{"formula": "SnVPt2Se8", "sg": "No. 10", "xc": "rVV10", "magnetization M [μB/atom]": 0.11}
{"formula": "CrV3P4", "sg": "No. 6", "xc": "DFT (PBEsol)", "formation enthalpy [eV per atom]": -0.85}
{"formula": "ordered In0.25Ga0.75P0.5Sb0.5", "sg": "No. 9", "xc": "PET-OMat-S (machine-learned potential)", "longitudinal sound speed in the polycrystalline material [km s⁻¹]": 4.341, "isotropic aggregate V_S [km s⁻¹]": 2.481, "Debye temperature Θ_D from the average sound velocity [K]": 274.4}
{"formula": "GeC", "sg": "No. 160", "xc": "r2SCAN meta-GGA", "formation enthalpy [eV per atom]": 0.31}
{"formula": "FeCo7", "sg": "No. 187", "xc": "MEAM (force field)", "modulus of rigidity (Hill average) [GPa]": 77.85, "Hill Young's modulus E_H [GPa]": 207.3, "C11 [GPa]": 323.0, "C12 [GPa]": 161.9, "C13 [GPa]": 130.8, "C33 [GPa]": 351.1}
{"formula": "ordered Ta0.5Nb0.5Pt2", "sg": "No. 164", "xc": "r2SCAN meta-GGA", "formation enthalpy [eV per atom]": -0.25}
{"formula": "ordered Cd0.5Zn0.5S0.5Se0.5", "sg": "No. 186", "xc": "PBE0", "calculated energy band gap [eV]": 2.86, "measured": "Cd0.5Zn0.5S0.5Se0.5 (wurtzite, P63mc): band gap 2.43 eV (film, 300 K, optical transmission)"}
{"formula": "TiFe2Al", "sg": "No. 123", "case": "under biaxial strain of -1.5% in the (100) plane", "xc": "DFT (PBEsol)", "volume [A^3/atom]": 11.8}
{"formula": "ordered Al1.5Ga0.5S2Te", "sg": "No. 8", "xc": "r2SCAN meta-GGA", "formation enthalpy [eV per atom]": -0.86}
{"formula": "Ru4CuAl5", "sg": "No. 123", "case": "+3% uniaxial strain parallel to [100]", "xc": "r2SCAN meta-GGA", "cell length c [Å]": 14.45, "density ρ [g/cc]": 7.484, "average nearest-neighbor distance [Å]": 2.566, "shortest Cu nearest-neighbour distance [Å]": 2.622, "d_max from Cu to its first coordination shell [Å]": 3.105, "mean lateral strain ε_lat [%]": -0.933}
{"formula": "infinite-layer SrCuO2", "xc": "HISS", "calculated energy band gap [eV]": 0.00, "measured": "SrCuO2 (phase not stated): optical gap 1.8 eV"}
{"formula": "Ti3GeO", "sg": "Pm-3m", "xc": "AM05", "near-Fermi-level density of states (DOS, window half-width ≈ 0.2 eV) [states/eV per atom]": 1.520, "spin polarization near the Fermi level [%]": 6.65, "highest spin magnetic moment among all atomic sites [μ_B]": 0.230}